Computed values

formula	symmetry	case	method	remark	result	measured
rhombohedral potassium iodate	-	relaxed from R3	GGA-PBE	-	volume 19 Å³/atom	KIO3 (P1): volume 17.76 Å³/atom (diffraction)
Mn<sub>2</sub>Co<sub>2</sub>N	Cmmm, #65	-	GGA-PBEsol	-	magnetic moment 1.3 μB/atom	-
rock-salt zinc telluride	-	-	PET-OMAD-S (machine-learned potential)	-	volume 23 Å³/atom	ZnTe (F-43m): volume 28.22 Å³/atom (diffraction)
Ge8S3Se4Te	Pm	+3% shear strain between [001] and [010]	rev-vdW-DF2	-	mean distance to the nearest neighbour 2.532 Å; shortest distance from Ge to its first shell of neighbours 2.437 Å; longest distance from Ge to its first shell of neighbours 2.809 Å	-
HfSeTe	-	two-dimensional (2D) nanosheet, in-plane strain: +1.2%, biaxial	GGA-PBE	-	lowest optical phonon at the zone centre (negative if imaginary) 68.74 cm⁻¹	-
AgPdVF<sub>6</sub>	P31c, #159	-	PBE+U	-	magnetic moment 0.0 μB/atom	-
Sb3In2GaSe6Te3	-	sheet	GGA-PBE	doubtful	ionization potential 4.5 eV	-
Ag2ClBr	R-3m	+1.5% biaxial strain in the (0001) plane	GGA-PBE	-	energy relative to the unstrained cell 1.049 meV/atom; mean in-plane stress, positive in tension 0.508 GPa	-
Mg<sub>3</sub>ZnSe<sub>4</sub>	P4/mmm, #123	-	MACE-MPA-0 (machine-learned potential)	-	volume 20 Å³/atom	-
Mo<sub>3</sub>Sb<sub>2</sub>	R-3m, #166	external pressure of 9 GPa	r²SCAN	-	lattice constant a 5.675 Å; lattice constant c 19.87 Å; density 9.556 g/cm³; mean distance to the nearest neighbour 2.718 Å; shortest distance from Mo to its first shell of neighbours 2.665 Å; longest distance from Mo to its first shell of neighbours 2.956 Å	-
PbMgS<sub>2</sub>	R-3m, #166	-	PET-MAD-S 1.6 (machine-learned potential)	-	lowest optical phonon at the zone centre (negative if imaginary) 81.25 cm⁻¹	-
BiFeO3	P4mm	at 2 GPa	DFT-LDA	-	volume 12 Å³/atom	BiFeO3 (R3c) at ambient pressure: volume 12.47 Å³/atom (295 K, diffraction)
Ni3B	Pnma	+2.4% uniaxial strain along [010]	PET-OMat-S (machine-learned potential)	-	volume 9 Å³/atom	unstrained Ni3B (Pnma): volume 9.48 Å³/atom (293 K, diffraction)
corundum-type indium oxide	-	-	GGA-PBE	doubtful	hole mass (harmonic mean over directions) 1.681 m_e	-
θ-CuGa<sub>2</sub>	P4/mmm, #123	-2.25% (001) biaxial strain	r²SCAN	-	density of states within about 0.2 eV of the Fermi level 0.237 states/eV per atom; mean Fermi velocity 11.52 10⁵ m/s; mean in-plane stress, positive in tension -4.065 GPa	-
MnFe	Pm-3m, #221	-	MACE-MPA-0 (machine-learned potential)	-	volume 11 Å³/atom	-
CuI	-	sheet	LDA (VWN)	-	electron effective mass 0.33 m_e	-
ScZrVMn	Pmmm, #47	-	GGA-PBEsol	not the ground state	volume 17 Å³/atom	-
PdPtZn<sub>2</sub>	P4/mmm, #123	-	SevenNet-0 (machine-learned potential)	-	formation energy -0.6 eV/atom	-
InGaSSe	-	sheet, +1.5% biaxial strain in its plane	HSE	-	ionization potential 6.5 eV	-
Zn<sub>2</sub>SeTe	P-4m2, #115	-	GGA-PBE	-	shear modulus (Hill average) 24.69 GPa; Young's modulus (Hill average) 63.63 GPa; energy relative to the R3m structure -4.26 meV/atom; Poisson's ratio (Hill average) 0.288; longitudinal speed of sound in a polycrystal 3.950 km/s	-
Al<sub>5</sub>GaN<sub>4</sub>As<sub>2</sub>	P31m, #157	-	SevenNet-0 (machine-learned potential)	-	bulk modulus 96 GPa	-
InCuO	P2/c, #13	uniaxial strain ε = +1.5% along [100]	GGA-PBEsol	doubtful	mean transverse strain -0.647 %	-
TiTaO<sub>4</sub>	Cmc2<sub>1</sub>, #36	-	SevenNet-0 (machine-learned potential)	without LO-TO splitting	highest zone-center phonon 840 cm-1	-
LiNiSi<sub>4</sub>	I4/mcm, #140	-	GGA-PBE	-	formation energy -0.1 eV/atom	-
tin diselenide	Fd-3m, #227	fixed SnS<sub>2</sub> cell	PET-OMat-S (machine-learned potential)	without LO-TO splitting	highest zone-center phonon 238 cm-1	-
NbWO<sub>5</sub>	I4mm, #107	external pressure of 4 GPa	GGA-PBE	-	density of states within about 0.2 eV of the Fermi level 0.273 states/eV per atom	-
Mg5ZnS6	C2/m	+2% uniaxial strain along [100]	GGA-PBEsol	-	volume 17 Å³/atom	-
carbon	Fd-3m, #227	-0.5% (111) biaxial strain	GGA-PBE	-	calculated band gap 4.1 eV	unstrained C (diamond, Fd-3m): band gap 5.48 eV (0 K)
PZT 50/50	Fm-3m, #225	-	r²SCAN	-	lattice constant a 8.093 Å; density 8.138 g/cm³; mean distance to the nearest neighbour 2.154 Å; shortest distance from Pb to its first shell of neighbours 2.862 Å; longest distance from Pb to its first shell of neighbours 2.862 Å	-
In<sub>7</sub>GaAs<sub>8</sub>	Pm, #6	-0.75% (001) biaxial strain	DFT-LDA	-	energy relative to the unstrained cell 1.254 meV/atom; mean in-plane stress, positive in tension -0.970 GPa	-
ZrSiC<sub>2</sub>	P3m1, #156	-	optB88-vdW	-	hole mass (harmonic mean over directions) 0.775 m_e	-